DFT-r2SCAN predicts that Mg₂N₂Zn (P3m1) has a volume of 11.3 A^3/atom.
DFT-r2SCAN gives PtSSi (P2₁) a density ρ of 8.51 g/cc, an E_hull (compound itself excluded from the hull) of 26 meV per atom and a crystal binding energy relative to isolated atoms of 5.24 eV atom⁻¹.
r2SCAN+U gives F₇NiORu (C2/m) a net magnetization of 0.00 Bohr magnetons per atom.
DFT-r2SCAN predicts that BaC₂NiO₆ (P-31c) has a volume of 12.3 A^3/atom.
r2SCAN+rVV10 predicts that I₂Li₂SnTe (I4/mmm) has a net magnetization of 0.00 Bohr magnetons per atom.
r2SCAN+rVV10 predicts that Cs3NaPb8O18 (C2/m) has a density ρ of 7.61 g/cc, an E_hull (compound itself excluded from the hull) of 5 meV per atom and a crystal binding energy relative to isolated atoms of 3.87 eV atom⁻¹.
DFT-PBE gives Be₂C₂Sc (P-3m1) a density ρ of 3.16 g/cc, an E_hull (compound itself excluded from the hull) of 62 meV per atom, a crystal binding energy relative to isolated atoms of 5.72 eV atom⁻¹ and a total density of states (TDOS) at E_F of 0.37 per eV per atom.
DFT-PBE predicts that vacancy-ordered double perovskite Cs₂HfI₆ has a density ρ of 4.62 g/cc, an E_hull (compound itself excluded from the hull) of -49 meV per atom and a crystal binding energy relative to isolated atoms of 3.02 eV atom⁻¹.
r2SCANh gives F₅LaSr (P4/mmm) a volume of 13.7 A^3/atom.
DFT-r2SCAN predicts that IrO₆Sr₂Zn (I4/m) has a density ρ of 7.10 g/cc and a crystal binding energy relative to isolated atoms of 4.93 eV atom⁻¹.
DFT-HSE06 gives Ba2SrI6 (P-62m) a theoretical band gap of 3.70 eV.
DFT-r2SCAN gives FeO₄P (Pnma) a volume of 17.1 A^3/atom. In experiments on FeO4P (P3121), the volume is 13.66 Å³/atom (293 K, diffraction).
DFT-PBE gives La₃Sn₇ (Cmmm) a net magnetization of 0.00 Bohr magnetons per atom.
DFT-r2SCAN gives GeTeTh (I4/mmm) a ΔH_f of -1.13 eV atom⁻¹.
DFT-HSE06 predicts that BaPdTe (P2₁3) has a theoretical band gap of 1.34 eV.
DD-r2SCANH with spin-orbit coupling predicts that Na2ThS3 (C2/m) has a DD-r²SCANH E_g(min. direct) − E_g(fundamental) of 0.05 eV.
r2SCANh predicts that MgS (Pm-3n) has a net magnetization of 0.00 Bohr magnetons per atom.
r2SCAN+D4 gives INO (Pnma) a volume of 26.8 A^3/atom.
r2SCAN+U predicts that F₅Ni₂ (Cmmm) has a volume of 12.8 A^3/atom.
PBEsol+DMFT at 600 K, paramagnetic predicts that K2CoPdF6 (P4/m) (double counting: following, kelvin: 600) has a theoretical paramagnetic-phase band gap from dynamical mean-field theory of 4.1 eV, a largest screened local moment along one axis from paramagnetic DMFT of 2.9 μ_B and a maximum instantaneous local moment along a single axis (DMFT) of 2.94 μ_B.
DFT-r2SCAN gives beta1-F₆K₂Th a theoretical band gap of 7.25 eV.
DFT-HSE06 gives LiBe(SO4)F (P-1) a volume of 12.0 A^3/atom.
DFT-HSE06 gives Na3AlF6 (Immm) a theoretical band gap of 8.32 eV.
an optimally tuned hybrid (PBE-based, with a spin-orbit correction) predicts that MgBe2As2 (P-3m1) has a theoretical energy difference ΔE_g between the smallest direct and fundamental band gaps using the optimally tuned (OT) hybrid of 2.21 eV.